First-principles data

HISS predicts that B1 rubidium bromide (after r2SCAN+rVV10 structural relaxation) has a theoretical minimum direct energy gap of 6.06 eV. Experimentally, RbBr (Fm-3m) has a band gap of 7.2 eV.

HSE06 gives perovskite potassium metatantalate (r²SCAN-relaxed geometry) (remark: on the structure from r²SCAN, of the electrons alone, at long wavelengths) a refractive index n of 2.13 and a Δn of 0.000. In the lab, it shows a refractive index of 2.24 (cubic perovskite, at 633 nm, 298 K).

PBE0 predicts that rhombohedral CsGeCl3 (space group R3m) (on the r2SCAN+rVV10 structure) has a theoretical E_gap of 3.09 eV.

G0W0@r²SCAN, plus r²SCAN's shift by spin-orbit coupling gives 2D layered perovskite caesium antimony iodide (after r2SCAN+rVV10 structural relaxation) a theoretical minimum direct energy gap of 2.26 eV.

BLYP gives Tl2TeBr6 (space group P4/mnc) (remark: it relaxed far from the starting structure) a volume of 41.4 Å³/atom. In experiments on it, the volume is 33.10 Å³/atom (diffraction).

PBE+D3 predicts that AgI (space group F-43m) has an optical dielectric constant of 5.30. Experiment gives it an electronic permittivity of 4.9 (zincblende).

PBE+U predicts that Li3NiCoMnO6 (space group C2) has a volume of 8.7 Å³/atom.

revTPSS gives cubic ytterbium(III) phosphide (space group Fm3̄m) an a-axis length of 5.556 Å. Measurements on it find a = 5.551 Å (diffraction).

PBE0 predicts that zinc-blende aluminum monophosphide (r²SCAN-relaxed geometry) has a theoretical E_gap of 2.96 eV. As measured, it has a band gap of 2.52 eV (0 K, indirect).

PBEsol gives SeO2 (space group P42/mbc) a formation energy per atom of -0.75 eV atom⁻¹. In experiments on it, the formation enthalpy is -56.33 kcal/mol (298 K).

r²SCAN gives iridarsenite (IrAs2) (space group P21/c) a formation energy per atom of -0.56 eV atom⁻¹.

BLYP gives defect chalcopyrite mercury gallium sulfide an a-axis length of 5.791 Å and a c lattice constant of 10.627 Å. In experiments on it, a = 5.507, c = 10.23 Å (tetragonal).

vdW-DF2 predicts that tetragonal Cd1 Se4 Sn1 Tl2 (space group I4̄2m) has a formation energy per atom of -0.48 eV atom⁻¹.

RPBE predicts that orthorhombic lithium metagermanate (space group Cmc2₁) (remark: without LO-TO splitting) has a highest optical phonon frequency at Γ of 750 1/cm.

r²SCANh predicts that tetragonal thallium selenide iodide (space group P4/mnc) has a theoretical minimum direct energy gap of 2.34 eV. As measured, it has a band gap of 1.86 eV.

HSE06 with spin-orbit coupling gives Cs2In2(Te4O10)(TeO3)2 (space group P-1) (on the r2SCAN structure) a theoretical minimum direct energy gap of 4.39 eV.